WC predicts that InBP2 (space group P-4m2) has a density of states within about 0.2 eV of the Fermi level of 0.067 states/eV per atom.
PBEsol gives Sb₂AlNP₂ (space group P3m1) a density of states within about 0.2 eV of the Fermi level of 0.280 states/eV per atom, a shear modulus (Hill average) of 19.79 GPa, a Young's modulus (Hill average) of 53.70 GPa, an elastic constant C11 of 115.1 GPa, an elastic constant C12 of 73.12 GPa and an elastic constant C13 of 27.82 GPa.
MS2 gives B2 PtMn (space group Pm3̄m) (at p = 10 GPa) a density of states within about 0.2 eV of the Fermi level of 0.502 states/eV per atom, a mean Fermi velocity of 6.646 10⁵ m/s, a spin polarisation near the Fermi level of -33.71 % and a largest spin moment on one atom of 3.824 μB. In experiments on PtMn (tetragonal, P4/mmm) at ambient pressure, the ordered moment is 4.3 μB (for Mn, 290 K).
PBE gives MnRuCo₂Ge₂ (space group P3̄m1) a density of states within about 0.2 eV of the Fermi level of 0.439 states/eV per atom, a spin polarisation near the Fermi level of 73.44 % and a largest spin moment on one atom of 3.018 μB.
PW91 predicts that Heusler Ni₂MnSn (space group Fm3̄m) has a density of states within about 0.2 eV of the Fermi level of 0.650 states/eV per atom, a mean Fermi velocity of 4.465 10⁵ m/s, a spin polarisation near the Fermi level of -28.71 % and a largest spin moment on one atom of 3.490 μB.
PBE predicts that Pb₃Si₅ (space group Pmm2) (uniaxial strain ∥ [100]: +1%, transverse dimensions constant) has a density of states within about 0.2 eV of the Fermi level of 0.211 states/eV per atom.
PBE gives La2WMoN6 (space group Pmm2) (+1.2% uniaxial strain along [010]) a density of states within about 0.2 eV of the Fermi level of 0.084 states/eV per atom, an energy relative to the unstrained cell of 1.002 meV/atom and a uniaxial stress, positive in tension of 1.867 GPa.
WC gives FeTaS₄ (space group P6̄m2) a density of states within about 0.2 eV of the Fermi level of 0.642 states/eV per atom, a spin polarisation near the Fermi level of -16.33 % and a largest spin moment on one atom of 1.495 μB.
rSCAN predicts that Zn3P2 (space group Pn-3m) has a density of states within about 0.2 eV of the Fermi level of 0.084 states/eV per atom.
PBE+D3(BJ) predicts that VMoS₂Se₂ (space group P3m1) (+1.5% biaxial strain in (0001), no Poisson relaxation) (remark: doubtful: the average over energy may be far from the value at the Fermi level itself, and can even change the other way) has a density of states within about 0.2 eV of the Fermi level of 0.286 states/eV per atom.
r²SCAN predicts that C15 HfZn₂ has a density of states within about 0.2 eV of the Fermi level of 1.082 states/eV per atom.
LDA predicts that Ni₂Al (space group P3̄m1) (-1% (112̄0) biaxial strain) has a density of states within about 0.2 eV of the Fermi level of 0.517 states/eV per atom, an energy relative to the unstrained cell of 2.829 meV/atom and a mean in-plane stress, positive in tension of -4.067 GPa.
PBE+D3(BJ) gives CdSnSeTe (space group Pmm2) a density of states within about 0.2 eV of the Fermi level of 0.133 states/eV per atom, a shear modulus (Hill average) of 19.90 GPa and a Young's modulus (Hill average) of 50.54 GPa.
PBE+D3(BJ) predicts that MoNbS₂Se₂ (space group P6̄m2) (using the MoReS₂Se₂ cell parameters) has a density of states within about 0.2 eV of the Fermi level of 0.666 states/eV per atom.
rev-vdW-DF2 gives HfZrW2Mo2 (space group Imm2) (at 3 GPa) a density of states within about 0.2 eV of the Fermi level of 0.484 states/eV per atom.
PBE predicts that ordered Hf₀.₂Zr₀.₈N (space group I4/m) (uniaxial strain ∥ [001]: -1.5%, transverse dimensions constant) has a density of states within about 0.2 eV of the Fermi level of 0.310 states/eV per atom.
PBE gives ordered W₀.₇₅Mo₀.₂₅C (space group Amm2) (uniaxial [100] strain of +1.5%) a density of states within about 0.2 eV of the Fermi level of 0.170 states/eV per atom, an energy relative to the unstrained cell of 3.962 meV/atom and a uniaxial stress, positive in tension of 8.630 GPa.
PBEsol gives SnSi₂Ge₃ (space group P3m1) (uniaxial [11̄00] strain of +0.8%) a density of states within about 0.2 eV of the Fermi level of 0.049 states/eV per atom, an energy relative to the unstrained cell of 0.469 meV/atom and a uniaxial stress, positive in tension of 0.860 GPa.
r2SCAN+rVV10 predicts that L21 Co₂ZnGe has a density of states within about 0.2 eV of the Fermi level of 0.591 states/eV per atom and a mean Fermi velocity of 2.596 10⁵ m/s.
r²SCAN predicts that Co (space group Im-3m) has a density of states within about 0.2 eV of the Fermi level of 0.953 states/eV per atom, a mean Fermi velocity of 4.926 10⁵ m/s, a spin polarisation near the Fermi level of -71.81 % and a largest spin moment on one atom of 1.967 μB. As measured, Co (Im-3m) has an ordered moment of 1.7 μB (film, for Co).
PBEsol predicts that body-centered cubic Au has a density of states within about 0.2 eV of the Fermi level of 0.298 states/eV per atom and a mean Fermi velocity of 13.54 10⁵ m/s.
PBE predicts that HgZnGaP₂ (space group P2/m) (using the HgZnGaAs₂ cell parameters) has a density of states within about 0.2 eV of the Fermi level of 0.388 states/eV per atom.
WC gives W₂NiCuAl₄ (space group P4/mmm) (+1.6% (001) biaxial strain) a density of states within about 0.2 eV of the Fermi level of 0.667 states/eV per atom.
r²SCAN gives Co₂PtNi₂ (space group R3m) a density of states within about 0.2 eV of the Fermi level of 1.023 states/eV per atom, a spin polarisation near the Fermi level of -73.66 % and a largest spin moment on one atom of 1.986 μB.
r²SCAN gives RhPt₂Te₆ (space group C2/m) a density of states within about 0.2 eV of the Fermi level of 0.215 states/eV per atom.
r²SCAN predicts that TiVC2 (space group R-3m) (+2% biaxial strain in the (11-20) plane) has a density of states within about 0.2 eV of the Fermi level of 0.433 states/eV per atom, a mean Fermi velocity of 4.047 10⁵ m/s, an energy relative to the unstrained cell of 14.59 meV/atom and a mean in-plane stress, positive in tension of 12.02 GPa.
r²SCAN gives L12 Ni₃Ge (remark: doubtful) a density of states within about 0.2 eV of the Fermi level of 0.483 states/eV per atom.
PBE gives layered LiNiO₂ (space group R3̄m) (+1.2% (0001) biaxial strain) a density of states within about 0.2 eV of the Fermi level of 0.587 states/eV per atom, a mean Fermi velocity of 1.595 10⁵ m/s, a spin polarisation near the Fermi level of 100 %, a largest spin moment on one atom of 0.789 μB, an energy relative to the unstrained cell of 2.453 meV/atom and a mean in-plane stress, positive in tension of 3.801 GPa.
PBE gives Fe2Pt2Co3 (space group I4/mmm) (+3% biaxial strain in the (100) plane, other dimensions held) a density of states within about 0.2 eV of the Fermi level of 1.118 states/eV per atom, a spin polarisation near the Fermi level of -68.42 %, a largest spin moment on one atom of 2.850 μB, an energy relative to the unstrained cell of 29.68 meV/atom and a mean in-plane stress, positive in tension of 11.79 GPa.
PBEsol gives rutile RuO₂ (-1.2% (001) biaxial strain) a density of states within about 0.2 eV of the Fermi level of 0.539 states/eV per atom, an energy relative to the unstrained cell of 4.388 meV/atom and a mean in-plane stress, positive in tension of -5.453 GPa.
PBEsol predicts that ZrWMo₂N₄ (space group P2/m) (at p = 3 GPa) has a density of states within about 0.2 eV of the Fermi level of 0.436 states/eV per atom.
r²SCAN gives Cu3Ag3Sn2 (space group Pmm2) a density of states within about 0.2 eV of the Fermi level of 0.255 states/eV per atom.